First-principles data

Q: What does PBEsol+SOC give for FePt2Zn [P4/mmm] (+2.4% biaxial strain in the (001) plane, other dimensions held)?
A: The magnetic moment is 0.87 μB/atom.

Task: estimate the vdW-DF-cx result for monoclinic AuCo₂In₃Ni₄ [Pm] (+1.5% biaxial strain in the (001) plane).
Answer: magnetic moment 0.39 μB/atom

Q: What does WC give for orthorhombic AlFe₁₄Ge [Cmmm]?
A: The magnetic moment is 1.66 μB/atom.

Q: What does DFT-HSE06 give for triclinic CrFe₂S₄ [P1̄]?
A: The magnetic moment is 0.43 μB/atom.

Q: What does DFT-PBEsol give for tetragonal AlFeIr₆ [P4/mmm] (spins parallel) (remark: doubtful)?
A: The magnetic moment is 0.30 μB/atom.

Task: estimate the DFT-PBEsol result for ScIrCoGe [F-43m] (at 10 GPa).
Answer: magnetic moment 0.25 μB/atom

Task: estimate the DFT-r2SCAN result for cubic CoFe₂Si [Fm3̄m].
Answer: magnetic moment 1.63 μB/atom
Experiment gives it a saturation moment per atom of 1.3 μB (polycrystal, 1.8 K, SQUID saturation magnetization).

Task: estimate the WC result for tetragonal AlFeRh₂ [P4/mmm] (on the lattice of FeRh2In).
Answer: magnetic moment 1.07 μB/atom

Task: estimate the DFT-PBEsol result for tetragonal AgCo₃Ni₄ [P4/mmm].
Answer: magnetic moment 0.93 μB/atom

Task: estimate the DFT-PBEsol result for cubic FeO₆Pb₂W [Fm3̄m].
Answer: magnetic moment 0.40 μB/atom

Q: What does DFT-r2SCAN give for trigonal CuO₆Zn₅ [P3m1]?
A: The magnetic moment is 0.08 μB/atom.

Q: What does DFT-r2SCAN give for Rb3MnCl5 [I4/mcm] (on the lattice of Cs3MnCl5)?
A: The magnetic moment is 0.56 μB/atom.

Task: estimate the r²SCAN+rVV10 result for HfMnAu6 [C2/m].
Answer: magnetic moment 0.57 μB/atom

Q: What does DFT-r2SCAN give for orthorhombic LaO₈RuSr₃Zn [Amm2] (+1.6% biaxial strain in the (100) plane)?
A: The magnetic moment is 0.21 μB/atom.

Task: estimate the DFT-PBEsol result for monoclinic Fe₂Mn [C2/m] (-1.5% uniaxial strain along [010]).
Answer: magnetic moment 0.00 μB/atom

Q: What does DFT-HSE06 give for Cs2MnCl5Br [I4mm] (spins parallel)?
A: The magnetic moment is 0.33 μB/atom.

Task: estimate the DFT-r2SCAN result for monoclinic Ag₁₀Mn [C2/m] (on the lattice of MnPd10).
Answer: magnetic moment 0.38 μB/atom

Task: estimate the DFT (LDA) result for tetragonal In₂Mn₆N [P4/mmm].
Answer: magnetic moment 2.00 μB/atom

Task: estimate the rev-vdW-DF2 result for VSnPtSe6 [P3m1].
Answer: magnetic moment 0.14 μB/atom

Q: What does DFT (LDA) give for rhombohedral F₆PbV [R3̄m]?
A: The magnetic moment is 0.12 μB/atom.

Q: What does DFT-HSE06 give for hexagonal MoSe₆V₂ [P6̄m2]?
A: The magnetic moment is 0.22 μB/atom.

Task: estimate the DFT-HSE06 result for L12 Fe₃Ge.
Answer: magnetic moment 2.05 μB/atom
In the lab, it shows a saturation moment per atom of 1.65 μB (cubic).

Q: What does DFT-r2SCAN give for tetragonal Cu₂FePd [I4̄m2]?
A: The magnetic moment is 0.92 μB/atom.

Task: estimate the MS-PBEl result for monoclinic Te₆TiVZr [Cm].
Answer: magnetic moment 0.20 μB/atom

Q: What does DFT-HSE06 give for rhombohedral BiFeNbO₆Sr [R3] (-0.75% biaxial strain in the (0001) plane)?
A: The magnetic moment is 0.40 μB/atom.

Q: What does rev-vdW-DF2 give for rhombohedral Cl₆Cu₂Mo [R3̄] (-1.5% biaxial strain in the (0001) plane)?
A: The magnetic moment is 0.22 μB/atom.

Q: What does DFT-HSE06 give for monoclinic CrMn₃Nb₂Ru₆ [C2/m]?
A: The magnetic moment is 1.15 μB/atom.

Task: estimate the DFT-PBEsol result for hexagonal Co₃Rh [P6̄m2] (+1% uniaxial strain along [0001]).
Answer: magnetic moment 1.39 μB/atom

Task: estimate the DFT-r2SCAN result for monoclinic CoFeNi₁₀Pd₄ [C2/m] (-1% uniaxial strain along [010]).
Answer: magnetic moment 0.83 μB/atom

Q: What does DFT-PBEsol give for cubic Ni₄SbZr [F4̄3m] (+2.4% biaxial strain in the (001) plane, other dimensions held)?
A: The magnetic moment is 0.16 μB/atom.

Q: What does TASK give for orthorhombic MgO₅V₂ [Cmcm] (at 12 GPa)?
A: The magnetic moment is 0.25 μB/atom.

Task: estimate the DFT-PBEsol result for orthorhombic Br₆FeNaRb₂ [Immm] (spins up-up-down).
Answer: magnetic moment 0.17 μB/atom